Task: estimate the HISS result for a Ba2In2O5(001) slab (C2/m, #12) (thickness t = 11.9 Å).
Answer: calculated minimum direct energy gap 3.401 eV
As measured, Ba2In2O5 (Ima2) has an optical gap of 2.94 eV (at an unstated temperature, by diffuse reflectance spectroscopy, on a polycrystal).

Q: What does r²SCANh give for ZnSiO3 (Ibam)?
A: The calculated maximum bandgap in the neighbourhood of the Fermi energy is 4.983 eV and the calculated E_LUMO − E_HOMO is 4.983 eV.

Q: What does GGA-PBEsol give for Pb3TeSeBr2 (P-1)?
A: The mixing energy relative to Pb3Te2Br2 and Pb3Se2Br2 in the C2/m structure is 8.181 meV per atom.

Task: estimate the DFT-LDA result for a two-dimensional structure of Nb3Se2 (I4/mmm, #139) (2-layer-thick film).
Answer: cleavage energy Ecl 0.2 J m⁻²

Q: What does SG4 give for CdHgPb2Sn4Te8 (Fmmm, #69)?
A: The average volume per atom is 30 Å3/atom.

Task: estimate the PBEsol+D3 result for a neutral As vacancy in InAsO4 (Cmcm) (36-atom cell, from the pure elements) (remark: doubtful: it includes the strain energy of another functional's geometry).
Answer: formation energy 6.6 eV

Q: What does GGA-PBEsol give for Ga on the Al site (Ga_Al) (12-fold site) in Al8Cu4Zr (C2/m, #12) (on 1 of 16 sublattice sites)?
A: The N(E) within ~0.4 eV of EF is 0.345 states/eV per atom.

Q: What does GGA-PBEsol give for the (110) surface of Mg3Sc4Al (P4/mmm) (4.9 Å film)?
A: The calculated band gap is 0.0 eV.

Task: estimate the GGA-PBEsol result for a CdNaO2Rb(001) slab (C2/c, #15) (thickness t = 7.2 Å).
Answer: CBM depth below vacuum 2.4 eV

Task: estimate the GGA-PBEsol result for BeCuGaSe3 (Cm, #8).
Answer: ΔHf -0.6 eV per atom

Q: What does r²SCAN+SOC give for a neutral Se vacancy (V_Se) (next to 1 Hf and 2 Zr) in HfS4Se4Zr3 (P3m1, #156) (36-site supercell, all Δμ = 0 relative to the elemental phases) (remark: doubtful: it includes the strain energy of another functional's geometry)?
A: The formation energy is 3.2 eV.

Task: estimate the HSE result for GeSi11Sn2 (Cm, #8).
Answer: calculated maximum bandgap in the neighbourhood of the Fermi energy 0.591 eV and calculated E_LUMO − E_HOMO 0.591 eV